Calculated properties

DFT (PBEsol) gives a sheet of BO2N (remark: without LO-TO splitting) a highest optical phonon frequency at Γ of 1324 1/cm.
SevenNet-l3i5 (machine-learned potential) gives W2B [I4/mcm] an atomic volume of 12 A^3/atom. In experiments on W2B (I4/mcm), the volume is 12.26 Å³/atom (diffraction).
DFT (PBEsol) gives Heusler SnFeRu2 a θD from elastic constants of 408.8 K.
PET-MAD-S 1.6 (machine-learned potential) predicts that K2PdF4 [P4/mmm] has an atomic volume of 18 A^3/atom.
DFT (PBEsol) predicts that ordered Ge0.5Si0.5SSe [C2, No. 5] (uniaxial strain ∥ [001]: -0.5%) has an average electron effective mass of 0.52 m_e.
Stillinger-Weber (force field) gives ordered CdS0.5Se0.5 [P3m1, No. 156] (+1.5% strain along the [0001] axis, no transverse cell relaxation) a strain energy of 2.019 meV atom⁻¹ and a stress along the uniaxial loading direction (positive for tension) of 1.633 GPa.
DFT (PBEsol) predicts that In2TaScAs2 [F222, No. 22] has a calculated density of 8.913 g cm⁻³, a mean nearest-neighbour distance of 2.787 Å, a cell length a of 5.310 Å, a unit cell dimension b of 9.106 Å, a cell length c of 9.330 Å and a mean In-site bond distance (CN = 10) of 2.945 Å.
DFT (PBE) predicts that cubic cesium cadmium chloride has an atomic volume of 30 A^3/atom. In experiments on CsCdCl3 (Pm-3m), the volume is 28.12 Å³/atom (diffraction).
DFT (PBEsol) gives CuInRb2Cl6 [Fm-3m, No. 225] (ε_biax = +1.2% in the (001) plane) a strain energy of -0.083 meV atom⁻¹ and an average of the two in-plane principal stresses (tension taken as positive) of 0.135 GPa.
DFT (PBE) predicts that Ta2TiSi6 [C222, No. 21] (uniaxial strain ∥ [010]: -3%) has a cell length a of 4.792 Å, a unit cell dimension b of 8.043 Å, a cell length c of 6.625 Å, a calculated density of 7.521 g cm⁻³, a mean nearest-neighbour distance of 2.568 Å and a shortest Si–X distance (X in the first shell) of 2.539 Å.
DFT (PBE) gives TiSiC2 [P6_3mc, No. 186] (-4.5% strain along the [1-100] axis, no transverse cell relaxation) a mean nearest-neighbour distance of 1.894 Å, a shortest C–X distance (X in the first shell) of 1.871 Å and a largest C–ligand distance in the first coordination shell of 2.097 Å.
r²SCAN+rVV10 predicts that Hf2In2O5Se2 [I4/mmm, No. 139] (at p = 4 GPa) has a near-Fermi-level density of states (DOS, window half-width ≈ 0.4 eV) of 0.228 states/eV per atom.
PET-MAD-S 1.6 (machine-learned potential) gives Pb2Cu2Th [P4/nmm, No. 129] a lowest zone-center optical phonon frequency (negative if imaginary) of -44.31 1/cm.
DFT (PBEsol) predicts that Rh2ThSi2 [I4/mmm, No. 139] has a near-Fermi-level density of states (DOS, window half-width ≈ 0.2 eV) of 0.513 states/eV per atom.
SevenNet-0+D3(BJ) (machine-learned potential) gives GaSBr [Pmmn, No. 59] (-3.6% strain along the [010] axis, no transverse cell relaxation) a strain energy of 6.798 meV atom⁻¹ and a stress along the uniaxial loading direction (positive for tension) of -2.642 GPa.
PBE+U gives O3-sodium cobalt oxide an atomic volume of 10 A^3/atom.
DFT (PBE) predicts that Ni3Cr [R-3m, No. 166] (remark: doubtful) has a magnetic moment of 0.3 μB/atom.
GFN1-xTB (tight binding) predicts that germanium-IV ((110)-plane biaxial strain: +3%, cell clamped out of plane) has a near-Fermi-level density of states (DOS, window half-width ≈ 0.2 eV) of 0.186 states/eV per atom, a strain energy of 16.37 meV atom⁻¹ and an average of the two in-plane principal stresses (tension taken as positive) of 3.382 GPa.
DFT (PBEsol) predicts that ordered Cd0.5Zn0.5WO4 [P2, No. 3] has a θD from elastic constants of 340.8 K.
DFT (PBEsol) predicts that Ni3PtGe4 [P4/mmm, No. 123] has a cell length a of 2.983 Å, a cell length c of 11.97 Å, a calculated density of 10.32 g cm⁻³, a mean nearest-neighbour distance of 2.562 Å, a shortest Ge–X distance (X in the first shell) of 2.520 Å and a largest Ge–ligand distance in the first coordination shell of 3.360 Å.
DFT (PBE) gives InBAs2 [P-4m2, No. 115] an atomic volume of 21 A^3/atom.
Stillinger-Weber (force field) predicts that ordered HgS0.8Se0.2 [I-4m2, No. 119] has a bulk modulus B0 of 65 GPa.
DFT (PBEsol) gives PbSi5C5Sn [Cm, No. 8] (at the lattice parameters of GeSi5C5Sn) a mean nearest-neighbour distance of 1.943 Å and a mean Pb-site bond distance (CN = 4) of 2.412 Å.
rev-vdW-DF2 predicts that ordered GaTe0.5Se0.5 [P6_3mc, No. 186] has a bulk modulus B0 of 27 GPa.
PET-OMAD-S+D3(BJ) (machine-learned potential) gives TaBiBa2O6 [R-3, No. 148] (ε_biax = +2.4% in the (10-10) plane) (remark: doubtful: the cells may differ in a second way, such as a distortion that only some of them made, so their differences needn't come from the stated change) an atomic volume of 15 A^3/atom.
DFT-LDA gives scandium phosphide [Fm-3m, No. 225] a bulk modulus B0 of 111 GPa.
DFT (PBE) predicts that GaMo6As [Pm-3, No. 200] has a near-Fermi-level density of states (DOS, window half-width ≈ 0.2 eV) of 0.467 states/eV per atom.
r2SCAN meta-GGA predicts that Ge3SeTe2 [C2/m, No. 12] (at p = 1 GPa) has an atomic volume of 25 A^3/atom.
DFT-LDA predicts that Fe3VN [P4/mmm, No. 123] ((110)-plane biaxial strain: -1.5%, cell clamped out of plane) has a magnetic moment of 0.5 μB/atom.
PBE0 gives WSiGe [P3_212, No. 153] (uniaxial strain ∥ [0001]: -0.75%) (remark: doubtful: the run may have ended in a false, metastable or unconverged electronic or spin state) a calculated band gap of 0.0 eV.
r²SCAN+SOC gives nickel monoaluminide [P2_13, No. 198] (at the lattice parameters of PtAl) a near-Fermi-level density of states (DOS, window half-width ≈ 0.2 eV) of 0.354 states/eV per atom.
mBJ gives GeHf2O6 [C2] an average electron effective mass of 1.30 m_e.